HSE06 hybrid DFT predicts that cubic dinitrogen tetraoxide has a calculated smallest direct band-gap energy E$_{g}$,dir of 4.41 eV and a calculated band gap including spin-orbit coupling of 4.41 eV.
HSE06 hybrid DFT predicts that CaO$_{6}$PuRb$_{2}$ (Fm-3m) has a calculated smallest direct band-gap energy E$_{g}$,dir of 2.44 eV, a calculated band gap including spin-orbit coupling of 2.03 eV and a calculated minimum vertical band gap in the presence of SOC of 2.04 eV.
HSE06 hybrid DFT predicts that NaO$_{4}$RbTe (P6$_{3}$) has a calculated smallest direct band-gap energy E$_{g}$,dir of 4.72 eV, a calculated band gap including spin-orbit coupling of 4.64 eV and a calculated minimum vertical band gap in the presence of SOC of 4.71 eV.
HSE06 hybrid DFT predicts that CdCl$_{2}$Cs$_{2}$I$_{2}$ (I4/mmm) has a calculated smallest direct band-gap energy E$_{g}$,dir of 3.41 eV, a calculated band gap including spin-orbit coupling of 3.09 eV and a calculated minimum vertical band gap in the presence of SOC of 3.09 eV.
HSE06 hybrid DFT predicts that LiPb$_{4}$Rb$_{3}$ (Cmcm) has a calculated smallest direct band-gap energy E$_{g}$,dir of 0.84 eV, a calculated band gap including spin-orbit coupling of 0.65 eV and a calculated minimum vertical band gap in the presence of SOC of 0.79 eV.
r²SCAN+rVV10 gives rubidium astatide (Fm-3m) a calculated smallest direct band-gap energy E$_{g}$,dir of 3.54 eV, a calculated band gap including spin-orbit coupling of 2.70 eV and a calculated minimum vertical band gap in the presence of SOC of 2.70 eV.
HSE06 hybrid DFT predicts that GeK$_{2}$O$_{6}$U (P4$_{2}$/m) has a calculated smallest direct band-gap energy E$_{g}$,dir of 4.34 eV, a calculated band gap including spin-orbit coupling of 4.07 eV and a calculated minimum vertical band gap in the presence of SOC of 4.07 eV.
HSE06 hybrid DFT predicts that Ag$_{2}$AlInTe$_{4}$ (I-4) has a calculated smallest direct band-gap energy E$_{g}$,dir of 1.52 eV, a calculated band gap including spin-orbit coupling of 1.30 eV and a calculated minimum vertical band gap in the presence of SOC of 1.30 eV.
HSE06 hybrid DFT gives Ag5BiO4 (P21/c) a calculated smallest direct band-gap energy E$_{g}$,dir of 2.62 eV, a calculated band gap including spin-orbit coupling of 2.43 eV and a calculated minimum vertical band gap in the presence of SOC of 2.45 eV.
HSE06 hybrid DFT gives C$_{16}$H$_{34}$N$_{6}$O$_{4}$S$_{2}$ (P-1) a calculated smallest direct band-gap energy E$_{g}$,dir of 4.16 eV and a calculated band gap including spin-orbit coupling of 4.16 eV.
HSE06 hybrid DFT predicts that Br$_{6}$KNiPd (C2) has a calculated smallest direct band-gap energy E$_{g}$,dir of 1.43 eV.
HSE06 hybrid DFT predicts that C$_{34}$H$_{28}$N$_{6}$O$_{2}$ (P-1) has a calculated smallest direct band-gap energy E$_{g}$,dir of 3.92 eV and a calculated band gap including spin-orbit coupling of 3.92 eV.
As measured, ZnS (cubic, F-43m) has a band gap of 3.67 eV (298 K). As measured, ZnS (phase not stated) has a band gap of 3.7 eV (bulk). HSE06 hybrid DFT gives 10H-zinc(II) sulfide a calculated smallest direct band-gap energy E$_{g}$,dir of 3.39 eV and a calculated band gap including spin-orbit coupling of 3.37 eV.
HSE06 hybrid DFT predicts that NiTcI6 (P-31m) has a calculated smallest direct band-gap energy E$_{g}$,dir of 1.60 eV.
HSE06 hybrid DFT predicts that hexagonal CsNiF3 (P63/mmc) has a calculated smallest direct band-gap energy E$_{g}$,dir of 6.19 eV.
HSE06 hybrid DFT predicts that O$_{12}$P$_{4}$Ti (C2/c) has a calculated smallest direct band-gap energy E$_{g}$,dir of 4.21 eV and a calculated band gap including spin-orbit coupling of 4.19 eV.
r²SCAN+rVV10 gives At$_{3}$CsRb$_{2}$ (P-3m1) a calculated smallest direct band-gap energy E$_{g}$,dir of 3.56 eV, a calculated band gap including spin-orbit coupling of 2.74 eV and a calculated minimum vertical band gap in the presence of SOC of 2.74 eV.
r²SCAN+rVV10 predicts that C15H16BrNO5 (P-1) has a calculated smallest direct band-gap energy E$_{g}$,dir of 2.51 eV.
HSE06 hybrid DFT gives NaMn2Cr3S8 (R3m) a calculated smallest direct band-gap energy E$_{g}$,dir of 1.13 eV.
HSE06 hybrid DFT predicts that dioxomolybdenum(VI) nitrate (P2$_{1}$/c) has a calculated smallest direct band-gap energy E$_{g}$,dir of 4.32 eV and a calculated band gap including spin-orbit coupling of 4.31 eV.
HSE06 hybrid DFT predicts that InIrLaO$_{6}$ (P-31c) has a calculated smallest direct band-gap energy E$_{g}$,dir of 1.98 eV.
HSE06 hybrid DFT gives O$_{12}$Pu$_{6}$V (R-3) a calculated smallest direct band-gap energy E$_{g}$,dir of 0.36 eV.
HSE06 hybrid DFT gives BaAg6Te4 (Cm) a calculated smallest direct band-gap energy E$_{g}$,dir of 0.65 eV, a calculated band gap including spin-orbit coupling of 0.53 eV and a calculated minimum vertical band gap in the presence of SOC of 0.53 eV.
HSE06 hybrid DFT gives F$_{9}$Mg$_{2}$Tl$_{3}$V (P-3m1) a calculated smallest direct band-gap energy E$_{g}$,dir of 2.90 eV and a calculated band gap including spin-orbit coupling of 2.69 eV.
HSE06 hybrid DFT predicts that Br$_{8}$Cs$_{5}$Rb$_{3}$ (R-3m) has a calculated smallest direct band-gap energy E$_{g}$,dir of 5.50 eV, a calculated band gap including spin-orbit coupling of 5.33 eV and a calculated minimum vertical band gap in the presence of SOC of 5.33 eV.
HSE06 hybrid DFT predicts that C$_{11}$H$_{11}$Cl$_{4}$N$_{3}$OPd (P-1) has a calculated smallest direct band-gap energy E$_{g}$,dir of 2.85 eV and a calculated band gap including spin-orbit coupling of 2.74 eV.
Experiment gives ZnGeAs2 (I-42d) a band gap of 1.15 eV and a band gap of 1.15 eV. HSE06 hybrid DFT predicts that zinc germanium diarsenide (P-4m2) has a calculated smallest direct band-gap energy E$_{g}$,dir of 0.24 eV, a calculated band gap including spin-orbit coupling of 0.09 eV and a calculated minimum vertical band gap in the presence of SOC of 0.14 eV.
HSE06 hybrid DFT predicts that As$_{2}$Ba$_{3}$Ca$_{3}$P$_{4}$ (P-62m) has a calculated smallest direct band-gap energy E$_{g}$,dir of 1.09 eV and a calculated band gap including spin-orbit coupling of 0.69 eV.
HSE06 hybrid DFT predicts that BaNa$_{2}$O$_{7}$Ta$_{2}$ (I4/mmm) has a calculated smallest direct band-gap energy E$_{g}$,dir of 3.91 eV, a calculated band gap including spin-orbit coupling of 3.55 eV and a calculated minimum vertical band gap in the presence of SOC of 3.84 eV.
HSE06 hybrid DFT predicts that CsDySe$_{3}$Zn (Cmcm) (remark: 4f levels left out) has a calculated smallest direct band-gap energy E$_{g}$,dir of 3.09 eV.
HSE06 hybrid DFT predicts that Ag$_{2}$EuTe$_{2}$ (P-3m1) has a calculated smallest direct band-gap energy E$_{g}$,dir of 1.38 eV.
HSE06 hybrid DFT predicts that GeKO$_{4}$Tl (P2$_{1}$/m) has a calculated smallest direct band-gap energy E$_{g}$,dir of 2.65 eV, a calculated band gap including spin-orbit coupling of 2.66 eV and a calculated minimum vertical band gap in the presence of SOC of 2.66 eV.